Ag2GeSiTe4 [Fmm2], Au substituting for Ge, 1 in 4 by DFT-HSE06 => calculated widest DOS gap near the Fermi level E_F 0.389 eV, calculated energy of the lowest unoccupied state relative to the highest occupied state 0.000 eV
Sr5SSe4 [I4/mmm, #139], neutral Sr monovacancy (next to 4 S and 2 Se), 30-atom cell by DSH (remark: doubtful: the moment doesn't fit the electron count, so bands are partly filled on this k-mesh) => calculated widest DOS gap near the Fermi level E_F 2.133 eV, calculated energy of the lowest unoccupied state relative to the highest occupied state 0.000 eV, total magnetization of the cell 1.75 μ_B, maximum local spin moment 0.826 μ_B
KTe3O6F [R-3, #148], Rb incorporated on the K sublattice, 1 in 4 by DFT-HSE06 => calculated widest DOS gap near the Fermi level E_F 4.535 eV, calculated energy of the lowest unoccupied state relative to the highest occupied state 4.535 eV
Ge3PO4F3 [P1, #1], S incorporated on the O sublattice (site 3 of 4), 25% S by DFT-HSE06 => calculated widest DOS gap near the Fermi level E_F 4.323 eV, calculated energy of the lowest unoccupied state relative to the highest occupied state 4.323 eV
BaSrGa4O8 [P-31m], neutral Ga vacancy, 42-atom cell by MS-PBEl => calculated widest DOS gap near the Fermi level E_F 2.521 eV, calculated energy of the lowest unoccupied state relative to the highest occupied state 0.000 eV
SrLuCuSe3 [Cmcm], Y substituting for Lu, 1 in 6 by DFT-HSE06 => calculated widest DOS gap near the Fermi level E_F 1.983 eV, calculated energy of the lowest unoccupied state relative to the highest occupied state 1.983 eV
CsAgTeS3 [P2_1/c, #14], Mg incorporated on the Ag sublattice, 1 in 4 by r2SCAN+rVV10 (remark: doubtful) => calculated widest DOS gap near the Fermi level E_F 1.225 eV; vs experiment: undoped CsAgTeS3 (β-KAgTeS3 type): band gap 2.4 eV
tungstenite (WS2) [P6_3/mmc, #194] by SCAN+rVV10 => calculated widest DOS gap near the Fermi level E_F 1.147 eV, calculated energy of the lowest unoccupied state relative to the highest occupied state 1.147 eV; vs experiment: band gap 1.38 eV
CuBS2 [I-42d] by DSH => calculated widest DOS gap near the Fermi level E_F 3.088 eV, calculated energy of the lowest unoccupied state relative to the highest occupied state 3.088 eV; vs experiment: band gap 3.61 eV (powder, UV-Vis diffuse reflectance)
NaIrS2 [P-3m1, #164] by r2SCAN+D3(BJ)+SOC => calculated widest DOS gap near the Fermi level E_F 1.473 eV, calculated energy of the lowest unoccupied state relative to the highest occupied state 1.473 eV
AgGaSnS4 [I-4], In substituting for Sn, 1 in 5 by DFT-HSE06 => calculated widest DOS gap near the Fermi level E_F 2.564 eV, calculated energy of the lowest unoccupied state relative to the highest occupied state 0.000 eV
Mg2CdZn2Se5 [P1, #1] by DD-r2SCANH => calculated widest DOS gap near the Fermi level E_F 2.816 eV, calculated energy of the lowest unoccupied state relative to the highest occupied state 2.816 eV
AgF [P6_3/mmc, #194], neutral interstitial F, 36-atom cell by DFT-HSE06 (remark: doubtful: the run may have ended in a false, metastable or unconverged electronic or spin state) => calculated widest DOS gap near the Fermi level E_F 1.494 eV; vs experiment: undoped AgF (Fm-3m): band gap 2.8 eV
HfZrS2Se2 [P3m1, #156] by optB86b-vdW => calculated widest DOS gap near the Fermi level E_F 0.599 eV, calculated energy of the lowest unoccupied state relative to the highest occupied state 0.599 eV
InGa5P4As2 [Cm, #8] by DFT-HSE06 => calculated widest DOS gap near the Fermi level E_F 1.704 eV, calculated energy of the lowest unoccupied state relative to the highest occupied state 1.704 eV
Sr2Cu2ZnO2Se2 [I4/mmm], As substituting for Se, 25% As by TASK => calculated widest DOS gap near the Fermi level E_F 1.941 eV, calculated energy of the lowest unoccupied state relative to the highest occupied state 0.000 eV; vs experiment: undoped Sr2Cu2ZnO2Se2 (I4/mmm): band gap 2.16 eV (powder, diffuse reflectance)
RbAgPtF6 [P312, #149], neutral interstitial Li atom, 27-atom cell by HSE12s => calculated widest DOS gap near the Fermi level E_F 3.759 eV, calculated energy of the lowest unoccupied state relative to the highest occupied state 0.000 eV
RbAlS2 [C2, #5] by AM05 => calculated widest DOS gap near the Fermi level E_F 3.342 eV, calculated energy of the lowest unoccupied state relative to the highest occupied state 3.342 eV
MgLa2GeO6 [R-3], neutral O vacancy, 30-atom cell by DFT-HSE06 => calculated widest DOS gap near the Fermi level E_F 3.043 eV, calculated energy of the lowest unoccupied state relative to the highest occupied state 3.043 eV
Al2PAs [P3m1, #156], Sn incorporated on the Al sublattice (site 5 of 8), 1 in 32 by HISS => calculated widest DOS gap near the Fermi level E_F 1.385 eV, calculated energy of the lowest unoccupied state relative to the highest occupied state 0.000 eV
davemaoite (CaSiO3) [Pm-3m, #221] by DFT-HSE06 => calculated widest DOS gap near the Fermi level E_F 5.816 eV, calculated energy of the lowest unoccupied state relative to the highest occupied state 5.816 eV
stannite Cu2ZnGeSe4 [I-42m], Co substituting for Cu, 1 in 8 by HSEsol (remark: doubtful: the moment doesn't fit the electron count, so bands are partly filled on this k-mesh) => calculated widest DOS gap near the Fermi level E_F 0.615 eV, calculated energy of the lowest unoccupied state relative to the highest occupied state 0.000 eV, total magnetization of the cell 2.75 μ_B, maximum local spin moment 2.479 μ_B; vs experiment: undoped Cu2ZnGeSe4 (phase not stated): band gap 1.6 eV (direct)
W2VReS8 [Imm2, #44], neutral interstitial H atom, 24-atom cell by DFT-HSE06 => calculated widest DOS gap near the Fermi level E_F 0.670 eV, calculated energy of the lowest unoccupied state relative to the highest occupied state 0.000 eV
GeC [P3m1, #156], Sb incorporated on the Ge sublattice (site 5 of 5), 20% Sb by HSEsol => calculated widest DOS gap near the Fermi level E_F 1.204 eV, calculated energy of the lowest unoccupied state relative to the highest occupied state 1.204 eV, total magnetization of the cell 1 μ_B, maximum local spin moment 0.409 μ_B
Cu2SnCl6 [R3, #146] by HSE06+D3(BJ) => calculated widest DOS gap near the Fermi level E_F 2.526 eV, calculated energy of the lowest unoccupied state relative to the highest occupied state 2.219 eV
Cs2Na3LiAs2 [Pm, #6], neutral Li monovacancy, 32-atom cell by DFT-HSE06 (remark: doubtful: a missing or small moment may come from starting with too little spin, or none) => calculated widest DOS gap near the Fermi level E_F 0.848 eV, calculated energy of the lowest unoccupied state relative to the highest occupied state 0.000 eV
Ba2PbB6O12 [R-3], neutral Pb-on-Ba antisite, 42-atom cell by DFT-HSE06 => calculated widest DOS gap near the Fermi level E_F 4.858 eV, calculated energy of the lowest unoccupied state relative to the highest occupied state 4.858 eV
epsilon-GaSe, Hf incorporated on the Ga sublattice (site 1 of 2), 1 in 16 by HSE06+D3(BJ) (remark: doubtful: a hybrid seldom loses a moment, so this one has probably kept a false state from its start) => calculated widest DOS gap near the Fermi level E_F 1.482 eV, calculated energy of the lowest unoccupied state relative to the highest occupied state 0.000 eV, total magnetization of the cell 0.000 μ_B, maximum local spin moment 0.000 μ_B; vs experiment: undoped GaSe (layered bulk, P-6m2): band gap 2.1 eV (photoluminescence)
Pb7S2Se3Te2 [P-1, #2] by DFT-HSE06 => calculated widest DOS gap near the Fermi level E_F 0.871 eV, calculated energy of the lowest unoccupied state relative to the highest occupied state 0.871 eV
Mg3Cd3S2Te4 [P1, #1], Bi incorporated on the Te sublattice (site 3 of 4), 1 in 12 by DFT-r2SCAN => calculated widest DOS gap near the Fermi level E_F 1.091 eV, calculated energy of the lowest unoccupied state relative to the highest occupied state 0.000 eV
InGa6P7 [R3m, #160] by DFT-HSE06 => calculated widest DOS gap near the Fermi level E_F 1.989 eV, calculated energy of the lowest unoccupied state relative to the highest occupied state 1.989 eV
Cs2Li2ZrSe4 [C222, #21] by r2SCAN+SOC => calculated widest DOS gap near the Fermi level E_F 2.892 eV, calculated energy of the lowest unoccupied state relative to the highest occupied state 2.892 eV